DFT results

We ran PBEsol on K₂CdSnS₄ in C2 and found that its average volume per atom is 28.0 Å^3/atom.
We ran r2SCAN on SrZn(SeCN)₄ in I-4c2 and found that its average volume per atom is 23.8 Å^3/atom.
We ran the Bethe-Salpeter equation (on r²SCAN's bands) on KNa₃Cl₄ in Pm-3m and found that its S_1 exciton binding energy (BSE) is 0.993 eV, its energy of the first bright exciton relative to the lowest singlet exciton is 0.000 meV, its energy difference ΔE between the first non-dark singlet state and the lowest singlet state is 0.000 meV, its total oscillator strength of the lowest bright exciton is 9.12 per nm³, its polarization-maximized oscillator strength of the lowest bright excitonic transition is 9.1 per nm³ and its E(S_1) − E(T_1) is 132.7 meV.
We ran r²SCAN+rVV10 on Be(BF₄)F in Cc and found that its formation energy per atom is -3.22 eV/atom.
We ran HSE06 on ThHfN2F2 in P21 and found that its average volume per atom is 15.6 Å^3/atom.
When GaO(OH) in R3m is calculated with r²SCAN+rVV10, the calculated minimum direct band gap is 4.64 eV. In the lab, GaO(OH) (α, Pnma) shows an optical gap of 5.27 eV (direct allowed transition, sol-gel dip-coated film on quartz, UV-VIS absorption).
We ran r2SCAN on CsBrF in I4/mmm and found that its average volume per atom is 30.9 Å^3/atom.
We ran r²SCAN+rVV10 on Lu₂SnI₂ in P-3m1 and found that its average volume per atom is 33.4 Å^3/atom.
When ZnAl2S4 in I-42m is calculated with PET-OMAD, quasi-harmonic to first order (on a structure that the potential relaxed and DFT didn't), the direction-averaged linear CTE at 300 K (MLIP) is 12.3 ×10⁻⁶ K⁻¹, the linear thermal expansivity α averaged over 300–1000 K with a machine-learned force field is 13.5 ×10⁻⁶ K⁻¹, the thermodynamic Grüneisen parameter at 300 K computed with a machine-learned interatomic potential is 1.02, the α_a(300 K) from a machine-learned interatomic potential is 12.7 ×10⁻⁶ K⁻¹, the α_b (300 K, MLIP) is 12.7 ×10⁻⁶ K⁻¹ and the MLIP-predicted c-axis CTE at 300 K is 11.6 ×10⁻⁶ K⁻¹.
When Sr₂Ni₅Si₃ in R-3m is calculated with r²SCAN+rVV10, the ρ is 5.54 g/cm3, the E_compound − E_competing phases is 23 meV atom⁻¹, the cohesive energy of the solid is 4.81 eV/atom and the density of states at the Fermi energy is 0.50 per eV per atom.
We ran r2SCAN on Lu₂RhIr in Fm-3m (wavelength: 633, thickness: 10) and found that its C* (CIE L*C*h) is 34, its solar absorptance of a flat surface is 36 %, its daylight transmittance at a film thickness of 10 nm is 46 %, its spectral width of the hyperbolic region is 0.00 eV and its difference in reflectivity between polarization directions at a wavelength of 633 nm is 0 points.
We ran PBEsol on CaSnAs in P4/nmm and found that its ρ is 4.92 g/cm3 and its density of states at the Fermi energy is 0.24 per eV per atom.
We ran r2SCAN on Rb₄V₂O₇ in P-3m1 and found that its formation energy per atom is -2.39 eV/atom.
We ran r2SCAN on kyawthuite (BiSbO₄) and found that its shear elastic modulus is 64 GPa and its E is 159 GPa.
We ran HSE06 on kesterite-type Cu₂ZnSiS₄ and found that its average volume per atom is 18.3 Å^3/atom. Experiment gives Cu2ZnSiS4 (Pmn21) a volume of 18.26 Å³/atom (296 K, diffraction).
When Ga₄AlSbP₄ in Cm is calculated with an optimally tuned hybrid with spin-orbit coupling, the calculated VBM–CBM gap is 1.59 eV.